{"compound": "TaTi2Se4Te2", "space_group": "P3m1, trigonal", "method": "r2SCAN+D3(BJ)", "cell volume per atom [Å³/atom]": 24.5}
{"compound": "ZrTeSe4", "space_group": "C2/m, monoclinic", "method": "evGW0@r2SCAN", "calculated direct band gap [eV]": 1.072}
{"compound": "HfRh5Ni2 intermetallic", "space_group": "I4/mmm, tetragonal", "method": "DFT (r2SCAN)", "density of states N(E) averaged over approximately EF ± 0.2 eV [states/eV per atom]": 1.261}
{"compound": "Ba2CdSe2F2", "space_group": "P-4m2, tetragonal", "system": "sheared by +3.6% between the [100] and [001] axes", "method": "DFT (PBEsol)", "strong-absorption edge at α = 10 × 10⁴ cm⁻¹ [eV]": 3.073, "reflectance at 589 nm [%]": 20.64, "refractive index at 589 nm": 2.661, "absorption index k at 589 nm": 0.097, "refractive index at 193 nm": 1.622, "absorption index k at 193 nm": 1.625}
{"compound": "silver aluminum telluride (AgAlTe2)", "space_group": "Pna21, orthorhombic", "method": "hybrid DFT (HSE06)", "cell volume per atom [Å³/atom]": 30.9, "experiment": "AgAlTe2 (I-42d): volume = 29.31 Å³/atom (diffraction)"}
{"compound": "Cl", "space_group": "Cmce, orthorhombic", "system": "at 1.5 GPa", "method": "rev-vdW-DF2", "lowest zone-center optical phonon frequency (negative if imaginary) [cm^-1]": 48.41}
{"compound": "WC-type MoC", "system": "sheared by +1.8% between the [0001] and [11-20] axes", "method": "hybrid DFT (HSE06)", "calculated VBM–CBM gap [eV]": 0.00, "experiment": "unstrained MoC (phase not stated): band gap = 0 eV (a metal, no gap)"}
{"compound": "K2CdSiS4", "space_group": "I-42m, tetragonal", "method": "DFT (r2SCAN)", "cell volume per atom [Å³/atom]": 27.9}
{"compound": "Zr3Ti3Sn2Ga intermetallic", "space_group": "P-62m, hexagonal", "method": "r2SCAN-L", "remark": "doubtful: it includes the strain energy of another functional's geometry", "enthalpy of formation [eV/atom]": -0.49}
{"compound": "Ti2TaAlIr4Pt8", "space_group": "Fmm2", "method": "MACE-MPA-0 (machine-learned potential)", "bulk modulus [GPa]": 289}
{"compound": "UV2O6", "space_group": "C2/m", "method": "DFT (PBEsol)", "enthalpy of formation [eV/atom]": -2.74}
{"compound": "C6H4BrAsO2", "space_group": "P1", "system": "at 2 GPa", "method": "HSE06+D3", "calculated VBM–CBM gap [eV]": 2.89}
{"compound": "indium gallium aluminum arsenide (In2Ga3AlAs6)", "space_group": "C222, orthorhombic", "system": "+1.5% isotropic strain within the (001) plane", "method": "TM", "cell volume per atom [Å³/atom]": 24.6}
{"compound": "SrCl2", "space_group": "P-3m1", "method": "G0W0+BSE", "589 nm refractive index with excitonic contributions included": 1.703, "experiment": "SrCl2 (Fm-3m): refractive index = 1.65 (at 589 nm)"}
{"compound": "La4FeCuCo2Ge8", "space_group": "Cm, monoclinic", "method": "HSEsol+SOC", "calculated VBM–CBM gap [eV]": 0.00}
{"compound": "GeSi10C5", "space_group": "P3m1, trigonal", "method": "LAK", "calculated VBM–CBM gap [eV]": 0.00}